Calculated properties

At the r2SCAN+rVV10 level, Ti₄WRu₃ in No. 123 (with the lattice vectors of Ti₄WCo₃) shows a calculated band gap of 0.00 eV.
According to HSE06, TiAl₂Si₂ in No. 164 has a calculated band gap of 0.00 eV.
According to r²SCAN, AuCl in I41/amd has a calculated band gap of 2.15 eV.
At the SCAN level, Sc₂CuPd in No. 225 (with the lattice vectors of Sc₂PtPd) shows a calculated band gap of 0.00 eV.
According to CAM-B3LYP, MgTl2SiSe4 in I-42m (-1% biaxial strain in the (001) plane) has a calculated band gap of 3.50 eV.
At the GLLB-SC level, CaSn2S3 in I4/mmm shows a calculated band gap of 0.60 eV.
According to TASK, InFeB₂O₆ in No. 148 (-2% axial strain in the [112̄0] direction) (remark: not the ground state) has a calculated band gap of 2.11 eV.
At the DD-PBE0 level, Fr2Na3I2Br3 in C2/m shows a calculated band gap of 5.99 eV.
According to r²SCAN, HgBe3S3Se in R3m (-2% uniaxial strain along [11-20]) has a calculated band gap of 1.48 eV.
According to GAM, CrRh₂Pt in No. 12 (remark: doubtful) has a calculated band gap of 0.00 eV.
According to rSCAN, TiRuPtAl in No. 119 has a calculated band gap of 0.00 eV.
At the rSCAN level, LaTaN₂O in No. 26 shows a calculated band gap of 1.46 eV. As measured, LaTaN2O (monoclinic perovskite, C2/m) has a band gap of 1.95 eV (powder, UV-vis diffuse reflectance).
At the HSE06 level, Sn₂Ge₃C in No. 156 shows a calculated band gap of 0.00 eV.
At the CAM-B3LYP level, In₃PAsSb in No. 8 shows a calculated band gap of 2.58 eV.
According to HSE06, full-Heusler MnCo₂Al ((001) biaxial strain, ε = -0.8%) has a calculated band gap of 0.00 eV.
According to HSE06, Ga4PAs2Sb in I-42m has a calculated band gap of 1.29 eV.
According to HSE12s, YAuCuIn in No. 44 has a calculated band gap of 0.00 eV.
According to HISS, NbVO₅ in No. 62 has a calculated band gap of 4.08 eV.
According to HISS, Zr₂RuVN₄ in No. 156 (with the lattice vectors of Zr₂NbVN₄) has a calculated band gap of 0.00 eV.
According to r2SCAN0, CaFI in P4/nmm has a calculated band gap of 6.43 eV.
According to HSE06+D3(BJ), SnZr₃S₈ in No. 12 has a calculated band gap of 0.71 eV.
According to optB86b-vdW, Ti₆SeO₅ in No. 189 ((101̄0) biaxial strain, ε = +1%) has a calculated band gap of 0.00 eV.
At the r²SCAN level, PtRh₃ in No. 221 shows a calculated band gap of 0.00 eV.
At the HSE06+D3(BJ) level, discandium carbide in No. 164 shows a calculated band gap of 0.00 eV.
According to LAK, 3R-tungsten disulfide in No. 160 has a calculated band gap of 1.25 eV. Experimentally, it has an optical gap of 2.07 eV (3R).
At the HSE03+SOC level, Ta2W2Mo in C2/m shows a calculated band gap of 0.00 eV.
According to WC, MgSbAs in Pna21 has a calculated band gap of 0.65 eV.
At the optB88-vdW level, platinum diselenide in No. 12 shows a calculated band gap of 0.00 eV. Measurements on PtSe2 (1T, P-3m1) find a band gap of 0.62 eV (film, bilayer, scanning tunneling spectroscopy).
At the LDA+SOC level, ordered Mg₀.₅Zn₀.₅S₀.₅Se₀.₅ in No. 115 (+3% biaxial (001) strain at constant perpendicular cell length) shows a calculated band gap of 1.58 eV.
At the r2SCAN+SOC level, ordered Ba₀.₅Sr₀.₅ZnIn in No. 8 shows a calculated band gap of 0.00 eV.
At the DD-RSH-CAM level, CdInGaSiO6 in R3 shows a calculated band gap of 5.08 eV.
According to r²SCAN, TiPdSi in No. 187 (with the lattice vectors of ScPdSi) has a calculated band gap of 0.00 eV.